First-principles data

Task: estimate the AM05 result for Hf2SiGe [Pmn21].
Answer: D(E) averaged from about 0.4 eV below to about 0.4 eV above E_F 0.263 states/eV per atom and HfSi–HfGe mixing energy (Pnma endmembers as reference) 12.84 meV per atom

Q: What does HSE06 give for HfTaVSi6 [P2]?
A: The calculated bandgap energy is 0.0 eV.

Q: What does PBEsol give for ZnGa2GeN4 [Pm]?
A: The lowest optical-branch frequency at the BZ center (negative for an imaginary mode) is 123.0 cm-1.

Q: What does TM give for KRbNaInF6 [F-43m]?
A: The atomic volume is 16 Å^3/atom.

Q: What does r2SCAN+D3(BJ) give for CsTiO6Br [P312] (remark: without LO-TO splitting)?
A: The maximum zone-center phonon frequency (no LO-TO splitting) is 688 cm-1.

Task: estimate the LDA result for F [Fmmm] (at 1 GPa).
Answer: atomic volume 11 Å^3/atom

Q: What does MN15 give for Cs3AuIBr [Imm2]?
A: The calculated bandgap energy is 4.6 eV.

Task: estimate the PBEsol result for CaSiO3 [P212121].
Answer: atomic volume 13 Å^3/atom
Experiment gives CaSiO3 (P-1) a volume of 13.23 Å³/atom (diffraction).

Task: estimate the r2SCAN result for epsilon-Ni3N.
Answer: a 4.573 angstrom, c-axis length 4.240 angstrom, density 8.221 g/cm3 and average nearest-neighbor distance 1.865 angstrom
Measurements on it find a = 4.616, c = 4.298 Å (hexagonal). Measurements on Ni3N (hexagonal, P6322) find a density of 7.66 g/cm³.

Task: estimate the HSEsol result for Ru4ZrGe3 [Im-3m].
Answer: polycrystalline longitudinal sound velocity 6.151 km s⁻¹, aggregate shear-wave velocity V_S 3.199 km s⁻¹ and Debye temperature from elastic constants 443.6 K

Task: estimate the TM result for Rb2ZnGeTe4 [I-42m].
Answer: atomic volume 33 Å^3/atom

Q: What does HSE06 give for Co6ZnGaSn4 [P6/mmm]?
A: The calculated bandgap energy is 0.0 eV.